Na1 O2 Sc1 [R-3m], Pb_Na defect, under +4.5% of biaxial strain in the (0001) plane, 1 in 7 | DFT-PBEsol | cell length a: 3.292 angstrom | lattice parameter c: 16.38 angstrom | average nearest-neighbor distance at the 6-coordinate dopant site: 2.590 angstrom | ΔV_atom/V_atom: 3.068 %
Cd1 O4 Zn3 [Pm], under -1.5% of biaxial strain in the (001) plane (on the ordered crystal's own axes) | DFT-PBE | cell length a: 5.370 angstrom | lattice parameter b: 3.305 angstrom | lattice parameter c: 5.954 angstrom
Mn6 Ni16 P7 [Fm-3m], Cl_P defect (site 1 of 2), 1 in 7 | DFT-PBEsol | cell length a: 10.86 angstrom | average nearest-neighbor distance at the 8-coordinate dopant site: 2.228 angstrom | ΔV_atom/V_atom: 0.709 %
Ge1 O8 Si3 [C2] | DFT (LDA) | cell length a: 6.932 angstrom | lattice parameter b: 6.920 angstrom | lattice parameter c: 6.811 angstrom
Mo1 Se3 Te1 W1 [P3m1] | PBE+D3(BJ) | cell length a: 3.326 angstrom | lattice parameter c: 12.99 angstrom
HfO2 [P42/nmc] | DFT-PBE | cell length a: 3.605 angstrom | lattice parameter c: 5.229 angstrom | ρ: 10.29 g/cm³ [experiment: HfO2 (phase not stated): density 10.2 g/cm³]
galena (PbS) [Fm-3m] | DFT-PBE | cell length a: 6.004 angstrom | ρ: 7.345 g/cm³ | average nearest-neighbor distance ⟨d_NN⟩: 3.002 angstrom | minimum interatomic distance: 3.002 angstrom [experiment: a = 5.936 Å (cubic, 299 K), density 7.5973 g/cm³ (cubic)]
Nb [Im-3m] | DFT-PBE | cell length a: 3.307 angstrom [experiment: a = 3.301 Å (bcc, 298 K)]
Mg1 S3 Zn2 [P3m1], Te_S defect (site 5 of 6), 1 in 24 | DFT-PBEsol | cell length a: 3.867 angstrom | lattice parameter c: 19.11 angstrom | average nearest-neighbor distance at the 4-coordinate dopant site: 2.608 angstrom | ΔV_atom/V_atom: 1.638 %
GaAl2N3 [P3m1], Sc substituting for Al (site 4 of 4), 8.33% Sc | DFT (LDA) | cell length a: 3.137 angstrom | lattice parameter c: 15.09 angstrom | average nearest-neighbor distance at the 4-coordinate dopant site: 2.042 angstrom | ΔV_atom/V_atom: 1.693 %
Hg5S4Se [I-4m2] | DFT-PBEsol | cell length a: 4.202 angstrom | lattice parameter c: 29.59 angstrom | ρ: 7.691 g/cm³ | average nearest-neighbor distance ⟨d_NN⟩: 2.561 angstrom | minimum interatomic distance: 2.551 angstrom
wurtzite CdSe [P63mc] | DFT (LDA) | cell length a: 4.241 angstrom | lattice parameter c: 6.932 angstrom | ρ: 5.888 g/cm³ | average nearest-neighbor distance ⟨d_NN⟩: 2.597 angstrom | minimum interatomic distance: 2.597 angstrom [experiment: a = 4.299, c = 7.015 Å (300 K), density 5.74 g/cm³ (300 K)]
antiperovskite MgCNi3, S_C defect, 1 in 8 | DFT-PBEsol | cell length a: 3.810 angstrom | average nearest-neighbor distance at the 6-coordinate dopant site: 2.095 angstrom | ΔV_atom/V_atom: 2.877 %
S2 Sb6 Se3 Te4 [P1], I_Te defect (site 4 of 4), 1 in 8 | PBE+D3(BJ) | cell length a: 4.124 angstrom | lattice parameter b: 9.937 angstrom | lattice parameter c: 10.82 angstrom | average nearest-neighbor distance at the 6-coordinate dopant site: 3.207 angstrom | ΔV_atom/V_atom: 1.179 %
Ba1 C1 O3 [C2/m], B_C defect, 16.7% B | DFT-PBEsol | cell length a: 7.405 angstrom | lattice parameter b: 5.272 angstrom | lattice parameter c: 8.763 angstrom | average nearest-neighbor distance at the 3-coordinate dopant site: 1.368 angstrom | ΔV_atom/V_atom: 0.796 %
Sc2AlN3 [Immm] | DFT-PBEsol | cell length a: 3.058 angstrom | lattice parameter b: 4.413 angstrom | lattice parameter c: 9.147 angstrom | ρ: 4.276 g/cm³ | average nearest-neighbor distance ⟨d_NN⟩: 2.125 angstrom | average distance from Al to its 6 nearest neighbors: 2.130 angstrom
Cl1 Li4 N1 [R-3m] | DFT-PBEsol | cell length a: 3.612 angstrom | lattice parameter c: 19.63 angstrom | ρ: 1.734 g/cm³ | average nearest-neighbor distance ⟨d_NN⟩: 2.067 angstrom | minimum interatomic distance: 1.903 angstrom [experiment: a = 3.661, c = 19.743 Å (powder X-ray diffraction)]
La2 Ni1 O6 Zn1 [R-3] | DFT-PBEsol | cell length a: 5.497 angstrom | lattice parameter c: 13.02 angstrom
Ni1 P4 Si3 [I-42m], Au_Ni defect, 1 in 4 | DFT-PBEsol | cell length a: 5.208 angstrom | lattice parameter c: 10.36 angstrom | average nearest-neighbor distance at the 4-coordinate dopant site: 2.355 angstrom | ΔV_atom/V_atom: 1.892 %
C2 N3 Nb4 V1 [P-6m2], Mn_V defect, 1 in 4 | DFT-PBE | cell length a: 2.957 angstrom | lattice parameter c: 14.10 angstrom | average nearest-neighbor distance at the 6-coordinate dopant site: 2.123 angstrom | ΔV_atom/V_atom: -0.617 %
Al2 Co1 Pt1 [P4/mmm] | DFT-PBE | cell length a: 2.998 angstrom | lattice parameter c: 5.895 angstrom
Hf1 S1 Te1, 2D form, under +2.4% of biaxial strain in its plane | DFT-PBEsol | cell length a: 3.821 angstrom | vertical distance between the top and bottom atoms: 3.123 angstrom
LaNi2As2 [I4/mmm] | DFT-r2SCAN | cell length a: 4.122 angstrom | lattice parameter c: 10.15 angstrom | ρ: 7.817 g/cm³ | average nearest-neighbor distance ⟨d_NN⟩: 2.534 angstrom | minimum interatomic distance: 2.360 angstrom [experiment: c = 9.93 Å (tetragonal ThCr2Si2-type, diffraction)]
LiSc [P4/mmm] | DFT-PBEsol | cell length a: 2.955 angstrom | lattice parameter c: 4.904 angstrom | ρ: 2.012 g/cm³ | average nearest-neighbor distance ⟨d_NN⟩: 2.955 angstrom | minimum interatomic distance: 2.955 angstrom
In1 S1 [R3m], Sb_S defect (site 2 of 2), 1 in 14 | PBE+D3(BJ) | cell length a: 3.936 angstrom | lattice parameter c: 23.93 angstrom | average nearest-neighbor distance at the 3-coordinate dopant site: 2.768 angstrom | ΔV_atom/V_atom: 2.171 %
Fe2 Si2 Y1 [I4/mmm], Cu_Fe defect, 1 in 10 | DFT-PBEsol | cell length a: 3.905 angstrom | lattice parameter c: 9.533 angstrom | average nearest-neighbor distance at the 4-coordinate dopant site: 2.338 angstrom | ΔV_atom/V_atom: 0.341 %
Zr4MoC5 [R-3m], W substituting for Zr (site 1 of 2), 1 in 12 | DFT-PBE | cell length a: 3.268 angstrom | lattice parameter c: 39.90 angstrom | average nearest-neighbor distance at the 6-coordinate dopant site: 2.240 angstrom | ΔV_atom/V_atom: -1.141 %
Ge1 Si3 Sn4 [R3m], In_Sn defect (site 1 of 4), under +1% of biaxial strain in the (0001) plane, 25% In | DFT-PBEsol | cell length a: 4.266 angstrom | lattice parameter c: 42.82 angstrom | average nearest-neighbor distance at the 4-coordinate dopant site: 2.794 angstrom | ΔV_atom/V_atom: 2.013 %
Nb2CSb MAX phase | DFT-r2SCAN | cell length a: 3.385 angstrom | lattice parameter c: 12.87 angstrom | ρ: 8.310 g/cm³ | average nearest-neighbor distance ⟨d_NN⟩: 2.400 angstrom | minimum interatomic distance: 2.236 angstrom [experiment: a = 3.329, c = 13.21 Å (powder, X-ray diffraction)]
Al1 Ga1 N3 Y1 [Cm], Si_Ga defect, 1 in 6 | DFT (LDA) | cell length a: 5.715 angstrom | lattice parameter b: 10.13 angstrom | lattice parameter c: 5.084 angstrom | average nearest-neighbor distance at the 4-coordinate dopant site: 1.759 angstrom | ΔV_atom/V_atom: -1.447 %
TiNiSi2 [P4/mmm] | DFT-PBEsol | cell length a: 3.770 angstrom | lattice parameter c: 3.500 angstrom
scheelite-type NaReO4, N_O defect, 12.5% N | DFT-r2SCAN | cell length a: 5.320 angstrom | lattice parameter c: 11.74 angstrom | mean distance between the dopant and the closest atom: 1.799 angstrom | ΔV_atom/V_atom: 0.835 %